* anatase (TiO2): DFT (LDA) computed direct band gap 2.434 eV; vs measured: smallest direct gap = 3.5 eV (anatase)
* MoNbAlC (P-6m2): SevenNet-l3i5 (machine-learned potential) (remark: without LO-TO splitting) highest-frequency Γ mode without LO–TO splitting 522 cm^-1
* ZrW3N4 (Pm-3m, No. 221): PET-OMAD-S (machine-learned potential) (remark: without LO-TO splitting) highest-frequency Γ mode without LO–TO splitting 568 cm^-1
* tetragonal PtS: DFT-PBEsol V/N 18.3 Å^3/atom; vs measured: volume = 18.36 Å³/atom (diffraction)
* Ag (Fm-3m, No. 225): DFT-PBE DOS near E_F (about ±0.2 eV) 0.268 states/eV per atom, mean Fermi speed 14.25 10⁵ m/s, direction-averaged ω_p 9.105 eV, ρ × λ (directional average) 8.653 10⁻¹⁶ Ω m²; vs measured: plasma energy = 8.9 eV (Drude fit to optical data)
* cubic antiperovskite Sr3NSb, at 3 GPa: PET-OMat-S (machine-learned potential) V/N 26.8 Å^3/atom
* Mo3Ag (Pm-3m, No. 221): DFT (LDA) lowest zone-center optical phonon frequency (negative if imaginary) 162.7 cm^-1
* CuWAl6 (P4/mmm, No. 123): SevenNet-l3i5 (machine-learned potential) G_H 26.89 GPa, VRH-averaged elastic modulus E 75.11 GPa, c11 167.9 GPa, c12 120.3 GPa, c13 98.08 GPa, c33 137.9 GPa
* half-Heusler MgPdSb (F-43m, No. 216): DFT-PBEsol V/N 20.5 Å^3/atom
* Lu (P63/mmc, No. 194): DFT-PBEsol V/N 27.5 Å^3/atom; vs measured: volume = 29.50 Å³/atom (diffraction)
* hexagonal NiS, at 15 GPa: DFT-PBE DOS near E_F (about ±0.2 eV) 0.588 states/eV per atom, mean Fermi speed 3.693 10⁵ m/s, direction-averaged ω_p 4.627 eV, ab-plane unscreened plasma frequency 4.003 eV, intraband plasma frequency ω_p (E ∥ c) 5.673 eV, ρ × λ (directional average) 11.03 10⁻¹⁶ Ω m²
* C15 HfW2, -0.5% uniaxial strain along [111]: DFT-PBE DOS near E_F (about ±0.2 eV) 0.436 states/eV per atom, energy difference ΔE with respect to the unstrained lattice 0.389 meV/atom, uniaxial tensile stress (negative in compression) -1.351 GPa
* ZnTe (F-43m, No. 216): DFT-PBEsol bulk modulus K 51 GPa; vs measured: bulk modulus = 51 GPa
* hexagonal GaN, on the lattice of AlN: PBE0 computed direct band gap 4.591 eV; vs measured: unstrained GaN (wurtzite, P63mc): band gap = 3.4 eV (optical)
* zinc blende Si0.5Ge0.5, -1.6% biaxial strain in the (001) plane: DFT-r2SCAN computed energy gap 0.59 eV; vs measured: Si0.5Ge0.5 (alloy, amorphous): optical gap = 1.45 eV (film, hydrogenated a-Si,Ge:H, about 50 at.% Ge, glow discharge, Tauc plot)
* ScAl2N3 (P3m1, No. 156), +3% uniaxial strain along [0001]: MACE-MPA-0 (machine-learned potential) V/N 12.2 Å^3/atom
* ordered RbBr0.5Cl0.5 (P4/mmm, No. 123): PET-OMAD-S (machine-learned potential) aggregate shear-wave velocity V_S 1.557 km/s, Debye temperature Θ_D from the average sound velocity 154.0 K
* HfTi2B6 (R-3m, No. 166): DFT-PBE computed energy gap 0.00 eV
* hcp Y (P63/mmc, No. 194): DFT-PBE V/N 33.0 Å^3/atom; vs measured: volume = 33.79 Å³/atom (diffraction)
* WC-type NbN, -1% biaxial strain in the (11-20) plane: PET-OMAD-S (machine-learned potential) (remark: without LO-TO splitting) highest-frequency Γ mode without LO–TO splitting 560 cm^-1
* Al3P2As (Imm2, No. 44): TPSS directional harmonic mean hole mass ⟨1/m_h*⟩⁻¹ 0.366 m_0
* face-centered cubic La: vdW-DF2 V/N 40.5 Å^3/atom; vs measured: volume = 37.30 Å³/atom (diffraction)
* HfSiC2 (P-4m2, No. 115): DFT-PBE V/N 13.3 Å^3/atom
* LiAg (P-6m2, No. 187), on the lattice of LiPt: DFT-r2SCAN (remark: doubtful) electron-phonon resistivity at 300 K 5.8 micro-ohm cm